Simulation summary

Calculations on the (001) monoclinic PdSeS surface (P2_1/c) (d_slab = 8.7 Å) with PBEsol yield a work function of 4.82 eV.

Calculations on orthorhombic TiTaSi4 (F222) with r2SCAN yield a mean density of states in a window of roughly ±0.4 eV centred on E_F of 0.260 states/eV per atom.

Calculations on a two-dimensional (2D) nanosheet of Bi2BrICl4 with MS2 (remark: doubtful: it includes the strain energy of another functional's geometry) yield a ΔH_f of -0.90 eV/atom.

With PBE, we obtain for a neutral Ge vacancy in GeSi5 (P3m1) (24-atom cell) a calculated HOMO-LUMO gap of 0.000 eV.

With PBE, we obtain for the (110) B2 ScAg surface (d_slab = 7.3 Å) a surface formation energy of 1.12 J/m^2.

With MACE-MPA-0 (machine-learned potential), we obtain for the (001) monoclinic Pt2NiTe3 surface (C2/m) (d_slab = 7.6 Å) a surface formation energy of 0.53 J/m^2.

With PBE, we obtain for monoclinic W3Ge2Si4 (C2/m) (remark: doubtful) a mean density of states in a window of roughly ±0.2 eV centred on E_F of 0.132 states/eV per atom.

With PBE+D3, we obtain for tetragonal Na2AgCuI4 (P-42m) an electron band mass of 0.24 m_e.

With Stillinger-Weber (force field), we obtain for trigonal Cd8S4Te3Se (P3m1) a bulk modulus B_0 of 51 GPa.

Calculations on the (001) B27 TiSi surface (d_slab = 9.9 Å) with PBE (remark: doubtful: it includes the strain energy of another functional's geometry) yield a surface formation energy of 2.51 J/m^2.

Calculations on monoclinic NiCu (C2/m) with vdW-DF-C09 yield a calculated band gap E_g of 0.00 eV.

Calculations on a two-dimensional (2D) nanosheet of rhombohedral Sb2SeTe2 (R3m) (layer count 2) with PBE+D3(BJ) (remark: doubtful) yield an EA of 4.07 eV.

Calculations on tetragonal Y2InN3 (I4/mmm) with PBEsol yield a cell parameter a of 3.406 Å and a cell parameter along the c axis of 14.29 Å.

With SevenNet-l3i5 (machine-learned potential), we obtain for neutral v_{B} in rhombohedral MgB2TiO6 (R-3) (40-atom supercell, elemental reference states) a defect formation enthalpy ΔH_f of 9.86 eV.

Calculations on the (100) surface of In3Ga2P5 (I-4m2) (4.1 Å film) with PBE yield a VBM depth below vacuum of 5.33 eV.

With PBEsol, we obtain for a (001) film of Rh2Al9 (about 9 Å thick, with Ru for the outermost Al) an average nearest-neighbor distance of 2.414 Å, a separation of the outermost nuclei along the surface normal of 7.249 Å and a nearest-neighbour distance from a substitution site to the rest of the slab of 2.346 Å.

With LDA, we obtain for Si substituting for As in CuAu-ordered GaAlAs2 (P-4m2) (1 in 16) a cell parameter a of 3.987 Å, a cell parameter along the c axis of 5.629 Å, a mean distance between the dopant and its 4 nearest neighbours of 2.392 Å and a change in average atomic volume of 0.031 %.

Calculations on Zn_{Al} (site 3 of 6) in trigonal Al3N2P (P3m1) (site fraction 1/18) with PBE yield a cell parameter a of 3.332 Å, a cell parameter along the c axis of 16.89 Å, a mean distance between the dopant and its 3 nearest neighbours of 2.137 Å and a change in average atomic volume of 0.256 %.

Calculations on trigonal IrPtAl3 (P3m1) with LDA (remark: doubtful: it includes the strain energy of another functional's geometry) yield a ΔH_f of -0.89 eV/atom.

With PBEsol, we obtain for the (0001) ε-In2S3 surface (d_slab = 11.9 Å) an EA of 5.85 eV.

With HSE06@PBE, we obtain for Nowotny–Juza LiZnP a calculated band gap E_g of 1.91 eV. When LiZnP (F-43m) is measured, the band gap is 2.04 eV (optical measurement at room temperature).

With PBEsol, we obtain for neutral Mn_{Bi} (6-fold site) in triclinic MnBi2Se4 (P-1) (28-atom simulation cell) (remark: not the ground state) an avg. 1NN radial relaxation around the defect (+ outward, − inward) of -0.218 Å and a displacement d_max of the most displaced host atom of 0.310 Å.

With LAK, we obtain for Ta_{Ti} in orthorhombic TiSiO4 (Cmmm) (site fraction 1/4) (remark: doubtful: it includes the strain energy of another functional's geometry) a substitution energy of 1.00 eV.

With PBEsol, we obtain for neutral v_{Si} (site 7 of 7) in monoclinic Si7Ge6Sn (Cm) (42-atom simulation cell) (remark: doubtful: a label or description may not fit the structure that was computed) an avg. 1NN radial relaxation around the defect (+ outward, − inward) of -0.564 Å and a displacement d_max of the most displaced host atom of 1.946 Å.

Calculations on YSc3AlN5 (Cm) with r2SCAN yield a calculated widest DOS gap near the Fermi level E_F of 0.659 eV and a calculated HOMO-LUMO gap of 0.659 eV.

Calculations on monoclinic HfNb3Ti2C6 (C2/m) with PBEsol yield a minimum distance between any two atoms of 2.159 Å.

With PBE, we obtain for the (100) tetragonal PbSbO2Br surface (I4mm) (d_slab = 7.9 Å) a calculated band gap E_g of 1.93 eV. When bulk PbSbO2Br (alloy, I4/mmm) is measured, the band gap is 2.67 eV (UV/Vis diffuse reflectance).

Calculations on a two-dimensional (2D) nanosheet of tetragonal PbO (P4/nmm) (1L) with LDA yield an EA of 2.35 eV.

Calculations on the (10-11) surface of heazlewoodite (Ni3S2) (d_slab = 12.2 Å) with PBEsol yield a mean density of states in a window of roughly ±0.2 eV centred on E_F of 0.527 states/eV per atom.

Calculations on Ir substituting for Pt in Fe4PtNi3 (Cmmm) (1 in 4) with PBE yield a substitution energy of 0.45 eV.

Calculations on neutral v_{Cd} (site 4 of 6) in monoclinic Cd3SSe2 (Cm) (36-atom simulation cell) with PBE0 (remark: doubtful) yield a net magnetic moment of the simulation cell (spin only) of 2 Bohr magnetons.

With WC, we obtain for the (110) PtSn4-type IrSn4 surface (d_slab = 5.6 Å) a mean density of states in a window of roughly ±0.2 eV centred on E_F of 0.560 states/eV per atom.